We ran HSE06 on UTaO5F (P2_1/c) and found that its calculated minimum direct band gap is 3.93 eV.
When Ca2RuH6 (Fm-3m) is calculated with HSE06, the calculated minimum direct band gap is 3.91 eV.
We ran HSE06 on Al4As2Se3 (Imm2) and found that its calculated minimum direct band gap is 2.11 eV.
We ran r²SCAN+rVV10 on rhombohedral yttrium oxyfluoride (R-3m) and found that its calculated minimum direct band gap is 5.46 eV. In the lab, it shows a band gap of 7.2 eV (powder).
We ran r2SCAN on KCdPO4 (Cc) and found that its calculated minimum direct band gap is 3.68 eV.
We ran HSE06 on La5Si3N9 (Cmce) and found that its calculated minimum direct band gap is 2.92 eV.
We ran HSE06 on Eu2PaO4Cl (P4/mmm) and found that its calculated minimum direct band gap is 1.45 eV and its D_calc is 7.71 g/cm^3.
We ran HSE06 on thallium chloride (Cmcm) and found that its calculated minimum direct band gap is 3.06 eV. Experimentally, TlCl (CsCl structure, Pm-3m) has a smallest direct gap of 3.41 eV (4.2 K, X6+ to X6-).
When NaCuNb2O6 (C2/m) is calculated with HSE06, the calculated minimum direct band gap is 2.96 eV.
When CaSbO2I (Cmcm) is calculated with r2SCAN, the calculated minimum direct band gap is 3.54 eV.
We ran HSE06+D3 on LaSeI (R-3m) and found that its calculated minimum direct band gap is 3.42 eV, its D_calc is 5.39 g/cm^3 and its energy relative to competing phases is 70 meV/atom.
We ran r²SCAN+rVV10 on PbI2 (R3m) and found that its calculated minimum direct band gap is 2.74 eV. Measurements on PbI2 (P-3m1) find a band gap of 2.6 eV (300 K).